[PET-OMat-S (machine-learned potential)] CsCl-type AgLi (#221): atomic volume = 16.1 Å³ per atom [measured: volume = 15.90 Å³/atom (diffraction)]
[HSE06@PBE] Ge5Si (Imm2), (010) surface, 6.0 Å film, hydrogen-capped: E_vac − E_VBM = 5.09 eV
[PBEsol] monoclinic SnGe₃Si₂N₈ (#6), S substituting for N (site 7 of 8), 1 out of 16: computed largest gap near EF = 1.744 eV, computed E_LUMO − E_HOMO = 0.000 eV
[PBE+D3(BJ)] hexagonal niobium(IV) sulfide (NbS₂) (#194), two-dimensional (2D) nanosheet, 5L: computed band gap Eg = 0.00 eV [measured: bulk NbS2 (P63/mmc): band gap = 0 eV (a metal, no gap)]